We ran MACE-MPA-0 (machine-learned potential) on manganese silicide (Mn$_{3}$Si) (P6$_{3}$/mmc) (remark: not the ground state) and found that its bulk elastic modulus is 154 GPa. When In3GaTe3Se (Cm) is calculated with PET-OMAD-S (machine-learned potential), the G$_{H}$ is 18.22 GPa, the aggregate Young's modulus Y (VRH) is 48.34 GPa, the isotropic Poisson ratio (VRH) is 0.326, the isotropic aggregate V$_{P}$ is 3.228 km s⁻¹, the transverse wave speed c$_{T}$ in a polycrystalline solid is 1.639 km s⁻¹ and the elastic Debye temperature θ$_{D}$ is 182.7 K. When molybdenum indium oxide (Mo$_{3}$InO$_{9}$) (P6mm) (+3.6% uniaxial deformation along [0001], cell otherwise fixed) is calculated with r2SCAN-L, the density of electronic states g(E) within roughly 0.4 eV on either side of the Fermi level is 0.219 states/eV per atom, the spin polarization near E$_{F}$ is 60.74 % and the maximum atom-resolved spin moment is 0.314 Bohr magnetons. When Pb$_{3}$Cu$_{2}$Se$_{3}$Te$_{2}$ (R-3m) is calculated with DFT-r2SCAN, the mass density is 8.062 g cm⁻³, the average nearest-neighbor distance is 2.905 Å, the lattice constant a is 4.123 Å, the unit-cell parameter c is 52.09 Å and the average Cu-site bond length (6 nearest neighbors) is 2.713 Å. We ran DFT-HSE06 on Rb2MoOCl5 (I4mm) and found that its calculated E$_{gap}$ is 2.7 eV. When calcium cobalt osmium oxide (Ca$_{2}$CoOsO$_{6}$) (I4/m) is calculated with BEEF-vdW, the magnetic moment per atom is 0.4 Bohr magnetons per atom. Experimentally, Ca2CoOsO6 (P21/c) has a saturation moment per atom of 0.177 μB (powder, 5 K, SQUID hysteresis loop to 5 T). When VMnAl2 (P4/mmm) is calculated with SevenNet-0 (machine-learned potential), the elastic stiffness coefficient c$_{44}$ is 74.60 GPa, the isotropic Poisson ratio (VRH) is 0.361, the isotropic aggregate V$_{P}$ is 5.975 km s⁻¹, the transverse wave speed c$_{T}$ in a polycrystalline solid is 2.784 km s⁻¹ and the elastic Debye temperature θ$_{D}$ is 388.0 K. When the Au-Pt compound Au$_{7}$Pt$_{2}$ (P-31m) is calculated with OFR2 (remark: doubtful: it includes the strain energy of another functional's geometry), the E$_{form}$ is 0.0 eV per atom.